fluorite-type LaH2 (Fm-3m, cubic), (001) biaxial strain, ε = -1% by GGA-PBEsol → volumetric mass density 5.390 g cm⁻³, mean nearest-neighbour distance 2.416 Å, shortest bond length from H to its first coordination sphere 2.416 Å, distance from hydrogen to the furthest atom in its first coordination sphere 2.416 Å, perpendicular strain ε⊥ along the (001) normal 1.156 %; vs experimental value: unstrained LaH2 (fcc, Fm-3m): density = 5.14 g/cm³
N3 V1 Zr2 (P-3m1, trigonal) by GGA-PBEsol (remark: doubtful) → volumetric mass density 7.146 g cm⁻³, mean nearest-neighbour distance 2.180 Å, a-axis lattice constant 3.135 Å, unit-cell parameter c 7.518 Å, mean bond length between the V site and its 6 nearest neighbours 2.122 Å
Ca1 Cl2 (Fm-3m, cubic) by GGA-PBEsol → volumetric mass density 2.538 g cm⁻³, mean nearest-neighbour distance 2.868 Å, a-axis lattice constant 6.623 Å, mean bond length between the Ca site and its 8 nearest neighbours 2.868 Å; vs experimental value: Ca1 Cl2 (Pnnm): density = 2.205 g/cm³ (specific gravity)
Al5 Nb1 Ta1 Ti1 (P4/mmm, tetragonal) by r²SCAN → volumetric mass density 5.873 g cm⁻³, mean nearest-neighbour distance 2.789 Å, a-axis lattice constant 3.944 Å, unit-cell parameter c 8.301 Å, mean bond length between the Ta site and its 12 nearest neighbours 2.845 Å
hcp Cd (P63/mmc) by GGA-PBEsol (remark: doubtful: the k-mesh, or the interpolation on it, may be too coarse) → volumetric mass density 8.998 g cm⁻³, mean nearest-neighbour distance 3.009 Å, a-axis lattice constant 3.009 Å, unit-cell parameter c 5.291 Å, mean bond length between the Cd site and its 12 nearest neighbours 3.087 Å; vs experimental value: density = 8.6 g/cm³ (hexagonal), a = 2.979, c = 5.618 Å (HCP)
Ca1 P2 Rh2 (I4/mmm, tetragonal) by GGA-PBEsol → volumetric mass density 6.684 g cm⁻³, mean nearest-neighbour distance 2.450 Å, a-axis lattice constant 3.981 Å, unit-cell parameter c 9.652 Å, mean bond length between the Ca site and its 20 nearest neighbours 3.232 Å; vs experimental value: a = 4.018, c = 9.655 Å (ThCr2Si2-type collapsed tetragonal, single crystal, X-ray diffraction)
Be1 Mo1 O4 (I-4, tetragonal) by GGA-PBEsol → volumetric mass density 2.373 g cm⁻³, mean nearest-neighbour distance 1.639 Å, a-axis lattice constant 5.509 Å, unit-cell parameter c 7.791 Å, mean bond length between the Mo site and its 4 nearest neighbours 1.758 Å
chalcopyrite CuGaTe2 by GGA-PBEsol → volumetric mass density 6.017 g cm⁻³, mean nearest-neighbour distance 2.568 Å, a-axis lattice constant 5.988 Å, unit-cell parameter c 11.96 Å, mean bond length between the Ga site and its 4 nearest neighbours 2.642 Å; vs experimental value: density = 5.99 g/cm³ (chalcopyrite), a = 6.013, c = 11.93 Å (chalcopyrite, 298 K)
wurtzite ZnSe (P63mc) by GGA-PBEsol → volumetric mass density 5.345 g cm⁻³, mean nearest-neighbour distance 2.441 Å, a-axis lattice constant 3.980 Å, unit-cell parameter c 6.539 Å, mean bond length between the Zn site and its 4 nearest neighbours 2.442 Å; vs experimental value: density = 5.266 g/cm³ (wurtzite), a = 4, c = 6.54 Å (wurtzite, 300 K)
γ-CuI (F-43m, cubic) by r²SCAN → volumetric mass density 5.798 g cm⁻³, mean nearest-neighbour distance 2.607 Å, a-axis lattice constant 6.020 Å, mean bond length between the I site and its 4 nearest neighbours 2.607 Å; vs experimental value: density = 5.67 g/cm³ (cubic, 298 K), a = 6.043 Å (sphalerite, 298 K)
Al1 Rh4 Zn3 (Im-3m, cubic) by GGA-PBEsol → volumetric mass density 10.03 g cm⁻³, mean nearest-neighbour distance 2.575 Å, a-axis lattice constant 5.946 Å, average distance d_avg from Zn to the 8 nearest atoms 2.575 Å, average distance d_avg from Al to the 8 nearest atoms 2.575 Å
Pt2GeSi (P4mm) by GGA-PBEsol → volumetric mass density 13.55 g cm⁻³, mean nearest-neighbour distance 2.482 Å, a-axis lattice constant 3.463 Å, unit-cell parameter c 5.014 Å, mean bond length between the Pt site and its 10 nearest neighbours 2.732 Å
Ga1 Pt2 Sc1 (Fm-3m, cubic) by r²SCAN → volumetric mass density 12.98 g cm⁻³, mean nearest-neighbour distance 2.758 Å, a-axis lattice constant 6.370 Å, mean bond length between the Ga site and its 8 nearest neighbours 2.758 Å
InBP2 (P-4m2) by GGA-PBEsol → volumetric mass density 4.447 g cm⁻³, mean nearest-neighbour distance 2.165 Å, average distance d_avg from In to the 4 nearest atoms 2.481 Å, average distance d_avg from B to the 4 nearest atoms 2.060 Å
Al2 Li1 Pt1 (Fm-3m, cubic) by GGA-PBEsol → volumetric mass density 7.728 g cm⁻³, mean nearest-neighbour distance 2.614 Å, a-axis lattice constant 6.037 Å, mean bond length between the Al site and its 8 nearest neighbours 2.614 Å; vs experimental value: a = 5.991 Å (diffraction)
ordered Si0.5Ge0.5O2 (I41md, tetragonal) by GGA-PBEsol → volumetric mass density 5.280 g cm⁻³, mean nearest-neighbour distance 1.791 Å, a-axis lattice constant 6.096 Å, unit-cell parameter c 5.576 Å, average distance d_avg from Ge to the 6 nearest atoms 1.877 Å, average distance d_avg from Si to the 6 nearest atoms 1.805 Å
Ga1 N2 Y1 (P3m1, trigonal) by GGA-PBEsol → volumetric mass density 5.304 g cm⁻³, mean nearest-neighbour distance 2.019 Å, a-axis lattice constant 3.518 Å, unit-cell parameter c 5.452 Å, mean bond length between the Ga site and its 4 nearest neighbours 2.049 Å
bcc Ta, (001) biaxial strain, ε = +3% by GGA-PBEsol → volumetric mass density 16.64 g cm⁻³, mean nearest-neighbour distance 2.866 Å, shortest bond length from Ta to its first coordination sphere 2.866 Å, distance from tantalum to the furthest atom in its first coordination sphere 2.866 Å, perpendicular strain ε⊥ along the (001) normal -3.706 %; vs experimental value: unstrained Ta (Im-3m): density = 16.65 g/cm³ (initial density of shock-compression samples)
Br1 K1 (Pm-3m, cubic) by GGA-PBEsol → volumetric mass density 3.240 g cm⁻³, mean nearest-neighbour distance 3.409 Å, a-axis lattice constant 3.936 Å, mean bond length between the K site and its 8 nearest neighbours 3.409 Å; vs experimental value: Br1 K1 (rocksalt, Fm-3m): density = 2.75 g/cm³
As2 Ca1 O6 (P-31m, trigonal) by GGA-PBEsol → volumetric mass density 4.544 g cm⁻³, mean nearest-neighbour distance 1.909 Å, a-axis lattice constant 4.870 Å, unit-cell parameter c 5.086 Å, mean bond length between the As site and its 6 nearest neighbours 1.851 Å; vs experimental value: a = 4.82, c = 5.07 Å
Li2 Pd1 Sb1 (F-43m, cubic) by GGA-PBEsol → volumetric mass density 6.445 g cm⁻³, mean nearest-neighbour distance 2.726 Å, a-axis lattice constant 6.295 Å, mean bond length between the Sb site and its 8 nearest neighbours 2.726 Å
Au1 Mg1 Sn1 (P63mc, hexagonal) by GGA-PBEsol → volumetric mass density 8.574 g cm⁻³, mean nearest-neighbour distance 2.750 Å, a-axis lattice constant 4.432 Å, unit-cell parameter c 7.742 Å, mean bond length between the Mg site and its 14 nearest neighbours 3.344 Å
ordered Hf0.75Zr0.25C (Pm-3m, cubic) by GGA-PBEsol → volumetric mass density 11.35 g cm⁻³, mean nearest-neighbour distance 2.311 Å, a-axis lattice constant 4.621 Å, average distance d_avg from Zr to the 6 nearest atoms 2.311 Å, average distance d_avg from Hf to the 6 nearest atoms 2.311 Å
GaF3 (R-3c) by GGA-PBEsol → volumetric mass density 4.490 g cm⁻³, mean nearest-neighbour distance 1.901 Å, a-axis lattice constant 4.970 Å, unit-cell parameter c 13.15 Å, average distance d_avg from Ga to the 6 nearest atoms 1.901 Å; vs experimental value: density = 4.47 g/cm³ (rhombohedral), a = 5.012, c = 12.99 Å (293 K, diffraction)